First-principles data

With DFT-PBEsol, we obtain for Li5NI2 (space group Immm) (remark: without LO-TO splitting) a highest Γ-point phonon frequency of 615 cm-1. Calculations on CsRbKIrBr6 (space group F-43m) with PET-OMAD-S (machine-learned potential) yield a bulk modulus B of 19 GPa. With OFR2, we obtain for AuCu (space group Pm-3m) (remark: doubtful: it includes the strain energy of another functional's geometry) a formation energy per atom of 0.0 eV per atom. Experiment gives AuCu (P4/mmm) a formation enthalpy of -18 kJ/mol (320 K). With DFT-r2SCAN, we obtain for Ag2CdZrS4 (space group I-42m) a calculated lowest direct bandgap of 1.808 eV. With DFT-PBEsol, we obtain for Ca2C3 (space group C2/m) a S-wave velocity of the polycrystalline material of 3.996 km s⁻¹ and a Debye temperature from elastic constants of 547.4 K. With TM, we obtain for VSCl (space group C2/m) (remark: doubtful: it includes the strain energy of another functional's geometry) a formation energy per atom of -1.2 eV per atom. With r2SCAN+D3(BJ), we obtain for RbZnBiF6 (space group P312) (remark: doubtful) a hole effective mass (harmonic mean over directions) of 8.483 m_0. Calculations on InSn2 (space group C2/m) with DFT-HSE06 (remark: doubtful: the k-mesh, or the interpolation on it, may be too coarse) yield a mean density of states in a window of roughly ±0.2 eV centred on EF of 0.512 states/eV per atom and an average Fermi velocity of 10.51 10⁵ m/s. Calculations on CaNi4O8 (space group R-3m) (under biaxial strain of +0.5% in the (0001) plane) with DFT-PBEsol yield a lowest q = 0 optical phonon frequency ν_opt (minus sign if imaginary) of 138.4 cm-1. With DFT-HSE06, we obtain for β-tellurium trioxide a calculated lowest direct bandgap of 3.004 eV. With DFT-r2SCAN, we obtain for BaMg2SeS2 (space group Immm) (ε_[001] = -1.5%, uniaxial) an a-axis length of 4.150 angstrom, a b-axis length of 5.297 angstrom, a lattice parameter c of 13.11 angstrom, a density of 3.793 g/cm3, an average nearest-neighbour interatomic distance of 2.642 angstrom and a d_min(S–first shell) of 2.486 angstrom. Calculations on In2SnS (space group I-42d) (+2.25% uniaxial strain along [110]) with mBEEF yield an atomic volume of 32 Å³/atom. With DFT-PBEsol, we obtain for PbSi4C5 (space group R3m) (remark: without LO-TO splitting) a highest Γ-point phonon frequency of 915 cm-1. With DFT-r2SCAN, we obtain for MgWRu2 (space group P4/mmm) an in-plane ρλ product of 14.56 10⁻¹⁶ Ω m² and a c-axis resistivity scaling figure of merit (ρ0λ) of 50.11 10⁻¹⁶ Ω m². Calculations on HgAl2Te4 (space group P-42m) with DFT-HSE06 yield a calculated lowest direct bandgap of 1.585 eV. With SCAN+rVV10, we obtain for Hf3ZrCN3 (space group Immm) a mean density of states in a window of roughly ±0.2 eV centred on EF of 0.249 states/eV per atom. Calculations on CaCo2SiSb (space group I4mm) (under biaxial strain of -1.2% in the (001) plane) with MACE-MPA-0 (machine-learned potential) yield an energy relative to the unstrained structure of 2.129 meV per atom and a direction-averaged in-plane stress σip (positive for tension) of -1.706 GPa. Calculations on Ga2InAsSb2 (space group Imm2) with DFT-PBEsol (remark: without LO-TO splitting) yield a highest Γ-point phonon frequency of 226 cm-1. With MACE-MPA-0 (machine-learned potential), we obtain for Sc6InAgZn4 (space group I4/mmm) an atomic volume of 20 Å³/atom. Calculations on 1T-niobium diselenide ([11-20], [0001] shear strain component = +5.4%) with r2SCAN+D3(BJ) (remark: without LO-TO splitting) yield a highest Γ-point phonon frequency of 311 cm-1. Calculations on Rb2NaNbO4 (space group I-42m) with DFT-PBEsol yield a C33 of 81.35 GPa, a C44 of 1.13 GPa and a VRH Poisson's ratio of 0.425. Calculations on Cd3Pt4Zn (space group I4/mmm) with DFT (LDA) yield a calculated bandgap energy of 0.0 eV. Calculations on YCuSe2 (space group R-3m) with rev-vdW-DF2 yield an atomic volume of 29 Å³/atom. With DFT-PBEsol, we obtain for ZrGa7 (space group Fm-3m) a bulk modulus B of 81 GPa.